Calculated properties

* Fe1 Nb1 Pt2 in P4/mmm: PET-OMat-S (machine-learned potential) compression modulus 159 GPa
* Ag2 In4 Sc1 in P4/mmm: PET-MAD-S 1.6 (machine-learned potential) compression modulus 61 GPa
* Ag1 Na1 O2 in C2/c: LDA compression modulus 47 GPa
* ordered Si$_{1.5}$Sn$_{0.25}$Ge$_{0.25}$C in Cm: PET-MAD-S 1.6 (machine-learned potential) compression modulus 117 GPa
* K1 Li1 Na1 S4 V1 in I$\bar{4}$: SevenNet-l3i5 (machine-learned potential) compression modulus 21 GPa
* Ca4 Ge1 Te5 in I4: PBEsol compression modulus 40 GPa
* Pd1 Si1 Sn2 Sr1 in I4mm: PET-OMat-S (machine-learned potential) compression modulus 62 GPa
* Ir1 Mg1 Ni1 Sc1 in F$\bar{4}$3m: r2SCAN compression modulus 137 GPa
* ordered Ga$_{0.5}$Al$_{0.5}$P$_{0.25}$Sb$_{0.25}$As$_{0.5}$ in Fmm2: revPBE0+SOC compression modulus 70 GPa
* Ge1 Hf1 O4 in P2$_{1}$2$_{1}$2: PBEsol compression modulus 207 GPa [measured: Ge1 Hf1 O4 (I41/a): bulk modulus 242 GPa (high-pressure angle-dispersive powder X-ray diffraction)]
* Ba1 Ni1 Pd1 Si1 in R3m: PBEsol compression modulus 72 GPa
* Cs2 F5 O1 Sb1 in I4mm: PBEsol compression modulus 14 GPa
* W2O2Cl3F3 in Pm: rVV10 compression modulus 39 GPa
* Al1 B1 Ga3 P5 in Imm2: PBEsol compression modulus 96 GPa
* ordered CaAuAs$_{0.5}$P$_{0.5}$ in P3m1: r2SCAN (remark: doubtful) compression modulus 73 GPa
* ordered Na$_{0.5}$Li$_{0.5}$InSe$_{2}$ in I$\bar{4}$: PET-OMAD-S+D3(BJ) (machine-learned potential) compression modulus 34 GPa
* Pt1 Rh1 Ru1 V1 in Pmmm: PET-OMat-S (machine-learned potential) compression modulus 255 GPa
* C2 Hf1 Nb3 P2 in P3m1: PBEsol compression modulus 231 GPa
* ScIn2AlN4 in R-3m: PET-MAD-S 1.6 (machine-learned potential) compression modulus 214 GPa
* ordered Rb$_{0.5}$K$_{0.5}$PF$_{4}$ in C2: PET-MAD-S 1.6 (machine-learned potential) compression modulus 17 GPa
* ordered BaSe$_{0.75}$Te$_{0.25}$ in Pmmm: PBEsol compression modulus 38 GPa
* Al1 Ge2 In1 Sr1 in P3m1: PBEsol compression modulus 53 GPa
* ordered Sn$_{0.2}$Ge$_{0.1}$Si$_{0.7}$ in R3m: PET-OMAD-S (machine-learned potential) compression modulus 71 GPa
* YAl in Pm-3m: r2SCAN compression modulus 67 GPa